{"formula": "tetragonal FeCo6Pt7", "sg": "No. 123", "xc": "DFT (PBE)", "lattice constant a [Å]": 2.700, "lattice constant c [Å]": 26.14}
{"formula": "monoclinic Hf3Zr2C2N3", "sg": "No. 8", "case": "neutral point defect V_C (next to 5 Hf and 1 Zr), periodic cell with 30 atoms", "xc": "DFT (PBE)", "mean outward shift of the defect site's first shell of neighbours [Å]": 0.085, "largest shift of a host atom [Å]": 0.095}
{"formula": "trigonal CaMgTe2(11-20) slab", "sg": "No. 156", "case": "9.5-Å-thick slab", "xc": "HSE06 hybrid DFT", "calculated smallest direct gap [eV]": 3.347}
{"formula": "CaF2-type nickel disilicide(110) slab", "case": "11.5-Å-thick slab", "xc": "RPBE", "remark": "doubtful: it includes the strain energy of another functional's geometry", "surface energy [J/m2]": 0.8}
{"formula": "rhombohedral MgPbSn2O6", "sg": "No. 146", "case": "point defect Cl_O (3-fold site), 1/18 substitution", "xc": "r²SCAN+rVV10", "remark": "doubtful: it includes the strain energy of another functional's geometry", "substitution energy [eV]": 3.5}
{"formula": "monoclinic ordered BaHf0.5Zr0.5S3", "sg": "No. 14", "xc": "r2SCAN meta-GGA", "energy of mixing from BaZrS3 and BaHfS3 in the Pnma structure [meV/atom]": -0.443}
{"formula": "triclinic Zr3CN2", "sg": "No. 2", "case": "neutral point defect V_Zr (next to 2 C and 4 N), periodic cell with 24 atoms", "xc": "r2SCAN meta-GGA", "density of states within about 0.4 eV of the Fermi level [states/eV per atom]": 0.190}
{"formula": "tetragonal Sc3Pb(100) slab", "sg": "No. 139", "case": "4.3-Å-thick slab", "xc": "BLYP", "density of states within about 0.2 eV of the Fermi level [states/eV per atom]": 1.862}
{"formula": "CuPt-ordered GaP0.5As0.5(11-20) slab", "case": "4.0-Å-thick slab", "xc": "DFT (PBE)", "mean distance to the nearest neighbour [Å]": 2.349, "distance between the film's outermost nuclei [Å]": 2.618, "shortest distance between two atoms [Å]": 2.310}
{"formula": "tetragonal yttrium oxide fluoride", "sg": "No. 129", "xc": "r2SCAN meta-GGA", "lattice constant a [Å]": 3.834, "lattice constant c [Å]": 5.449, "density [g/cm³]": 5.138, "mean distance to the nearest neighbour [Å]": 2.317, "shortest distance between two atoms [Å]": 2.236, "measured": "a = 3.938, c = 5.47 Å (γ, tetragonal, stabilised by excess fluoride); YOF (phase not stated): density = 5.18 g/cm³"}
{"formula": "cubic magnesium monoxide (MgO)", "sg": "No. 216", "xc": "r2SCAN meta-GGA", "volume [Å³/atom]": 12, "measured": "MgO (Fm-3m): volume = 9.34 Å³/atom (diffraction)"}
{"formula": "Janus SnSSe", "sg": "P3m1", "case": "sheet, 4 layers", "xc": "revTPSS", "remark": "doubtful", "ionization energy [eV]": 5.6}